Calculated properties

Zn3B2O6 [R-3c] | r2SCAN meta-GGA | density 4.13 g/cm³ | energy above competing phases 104 meV/atom | cohesive energy 5.08 eV/atom
Al2Mg2O5 [P-1] | r2SCAN meta-GGA | density 3.64 g/cm³ | energy above competing phases 50 meV/atom | cohesive energy 5.90 eV/atom
Rh4NiY2B4 [Fmmm] | PBEsol+DMFT at 600 K with a fixed double counting, paramagnetic | paramagnet's gap by DMFT 0.0 eV | mass enhancement by DMFT 1.08 | electronic heat capacity coefficient γ by DMFT, per formula unit 11.4 mJ/(mol K²) | largest instantaneous local moment along one axis by DMFT 1.26 μB | paramagnet's largest lasting local moment along one axis by DMFT 0.06 μB
Be4W3B4 [Immm] | r2SCAN meta-GGA | shear modulus 163 GPa | Young's modulus 400 GPa
Re3WZr2 [P6_3/mmc] | DFT (PBEsol) | computed band gap 0.0 eV
FeCs3I3Br2F [Pc] | r²SCAN+U | largest atomic moment 3.67 μB | magnetisation 0.00 T | lead of parallel spins over the best other order -10 meV per magnetic atom
Pd7In [Fm-3m] | r2SCAN meta-GGA | density 11.59 g/cm³ | cohesive energy 4.13 eV/atom | states at Fermi level 1.351 per eV per atom
Ni2Co15La2 [R-3m] | r2SCAN meta-GGA | largest atomic moment 1.92 μB | magnetisation 1.21 T | size of the spin polarisation at Fermi level 67 % | lead of parallel spins over the best other order 132 meV per magnetic atom
Fe3Co3Rh2 [R-3m] | r2SCAN meta-GGA | magnetic moment 2.1 μB/atom
Bi2Ta2O [P1] | r²SCAN+rVV10 | formation energy -0.8 eV/atom
Ca11Sb10 [I4/mmm], spin-paired calculation | r²SCAN+rVV10 | formation energy -1.1 eV/atom
Nb2SeO6 [C2] | r²SCAN+rVV10 | density 4.92 g/cm³ | energy above competing phases 30 meV/atom | cohesive energy 6.08 eV/atom
RuV7Ba3CsAs8 [C2], double counting: fixed, bands: pbesol, kelvin: 600 | PBEsol+DMFT at 600 K with a fixed double counting | magnetic ions' share of the states at the poorer edge of the gap by DMFT, taken as 0 if there is no gap or a wide band sets it 0.00 %
In2Te3 [Imm2] | r²SCAN+rVV10 | volume 36 Å³/atom [observed: In2Te3 (F-43m): volume = 35.18 Å³/atom (diffraction)]
MnMgB4 [Pbam] | r2SCAN meta-GGA | bulk modulus 193 GPa
CuRhTa [Imm2] | r2SCAN meta-GGA | shear modulus 76 GPa | Young's modulus 206 GPa